InS (#160), under an applied pressure of 1.5 GPa
functional: vdW-DF-cx
volume: 25 Å³ per atom
experimental value: InS (Pnnm) at ambient pressure: volume 23.29 Å³/atom (diffraction)

anatase (TiO2)
functional: GGA-PBEsol
volume: 11 Å³ per atom
experimental value: volume 11.35 Å³/atom (298 K, diffraction)